Simulation summary

PBEsol run on Ga3Al2P3Se3 (Pm, monoclinic) finished: longitudinal speed of sound in a polycrystal = 4.954 km/s, transverse speed of sound in a polycrystal = 2.816 km/s, elastic Debye temperature = 332.2 K
r2SCAN+D3(BJ) run on AlN, under +3.38% shear between [0001] and [11-20] (remark: without LO-TO splitting) finished: highest zone-center phonon = 748 cm-1 [experiment: AlN (F-43m): highest zone-centre phonon = 646 cm⁻¹ (film, infrared spectroscopic ellipsometry)]
r2SCAN+D3(BJ)-ATM run on VCa2O4 (Fd-3m, cubic) finished: magnetic moment = 0.14 μB/atom
PBEsol run on Ag2K2CsH5 (C2/m, monoclinic) finished: mean distance from the Ag site to its 5 nearest neighbours = 2.116 Å
HSE06 run on Mo5W2V (I4/mmm, tetragonal) finished: formation energy = -0.07 eV/atom
MACE-MPA-0 (machine-learned potential) run on Zn2SrO3 (Immm, orthorhombic) finished: lowest optical phonon at the zone centre (negative if imaginary) = 86.96 cm⁻¹
PBEsol run on PtV2Si2 (Immm, orthorhombic) finished: bulk modulus = 205 GPa
HSE06+BSE run on HgMgS2 (R-3m, rhombohedral), (0001)-plane biaxial strain: -0.5% finished: refractive index at 589 nm with excitons = 2.723
PBEsol run on Cu6AsN (Fm-3m) finished: volume = 17.7 Å³/atom
r2SCAN run on CoFeSrP2 (I-4m2, tetragonal) finished: elastic constant C33 = 123.2 GPa, elastic constant C44 = 48.63 GPa, Poisson's ratio (Hill average) = 0.239, longitudinal speed of sound in a polycrystal = 5.942 km/s, transverse speed of sound in a polycrystal = 3.479 km/s, elastic Debye temperature = 452.8 K
HSE06 run on CdMgSe2 (P-4m2, tetragonal) finished: volume = 27.7 Å³/atom
r2SCAN run on Mg4CuAl (I422) finished: resistivity times mean free path, ρλ (along c) = 12.68 10⁻¹⁶ Ω m²